Simulation summary

[PET-OMAD-S (machine-learned potential)] rhombohedral TiLi8O6 [R-3]: mean atomic volume = 8.2 Å³ per atom
[GGA-PBE] trigonal TiHf2C3 [P-3m1]: unit-cell parameter a = 3.225 Å, unit-cell parameter c = 7.864 Å, theoretical density = 10.33 g cm⁻³, average nearest-neighbor distance = 2.265 Å, shortest center-to-vertex distance in the Ti coordination polyhedron = 2.229 Å, d_max from Ti to its first coordination shell = 2.229 Å
[LDA] rhombohedral W2Ba3O9 [R-3c], +0.75% shear strain between [1-100] and [0001]: harmonic mean of the directional hole effective masses = 3.362 m0, ΔE vs. the undeformed cell = 0.047 meV atom⁻¹, shearing stress (τ) = 0.156 GPa
[GGA-PBEsol] orthorhombic NiPt2Co [Pmmm], +1.5% biaxial strain in the (100) plane: d_max from Ni to its first coordination shell = 2.708 Å, out-of-plane strain normal to (100) = -0.949 %
[GFN1-xTB (tight binding)] trigonal TaSi4C3Ge2 [P3m1]: mean atomic volume = 14.6 Å³ per atom
[GGA-PBEsol] KBiO2 [R-3m]: unit-cell parameter a = 3.575 Å, unit-cell parameter c = 18.64 Å, theoretical density = 6.765 g cm⁻³, average nearest-neighbor distance = 2.510 Å
[GFN1-xTB (tight binding)] monoclinic ZrSi5N8 [Pm], -1.5% biaxial strain in the (010) plane: ΔE vs. the undeformed cell = 4.967 meV atom⁻¹, mean in-plane normal stress in the tension-positive convention = -4.366 GPa
[GGA-PBEsol] tetragonal InScLu2N4 [I-4m2]: compression modulus = 188 GPa
[PET-OMat-S (machine-learned potential)] monoclinic Al2Ga2N3P [Pm]: mean atomic volume = 13.3 Å³ per atom
[SevenNet-l3i5 (machine-learned potential)] hexagonal nickel arsenide (NiAs) [P63/mmc], started as wurtzite: mean atomic volume = 17.3 Å³ per atom [experimental value: volume = 14.07 Å³/atom (diffraction)]
[GGA-PBEsol] tetragonal InLiCs2I6 [P4/mmm], at 2 GPa: mean atomic volume = 37.0 Å³ per atom
[PBE+D3(BJ)] CdSe [Fm-3m], started as Pnma: mean atomic volume = 22.6 Å³ per atom [experimental value: CdSe (P63mc): volume = 28.05 Å³/atom (diffraction)]
[GGA-PBEsol] trigonal Sn3SSe2 [P-3m1]: mean atomic volume = 25.3 Å³ per atom
[PBE+D3(BJ)] orthorhombic MoW3S8 [Pmm2], -1.2% biaxial strain in the (010) plane: computed lowest direct band-gap energy E_dir = 1.331 eV [experimental value: Mo0.25W0.75S2 (alloy, P63/mmc): band gap = 2.27 eV (1 layer, 300 K, scanning tunnelling spectroscopy)]
[GGA-PBEsol] tetragonal IrV, +1.5% biaxial strain in the (001) plane (remark: doubtful): ΔE vs. the undeformed cell = 7.701 meV atom⁻¹
[GGA-PBEsol] monoclinic NaSb [P21/c], -0.8% biaxial strain in the (100) plane: mean atomic volume = 28.8 Å³ per atom [experimental value: unstrained NaSb (P21/c): volume = 29.80 Å³/atom (diffraction)]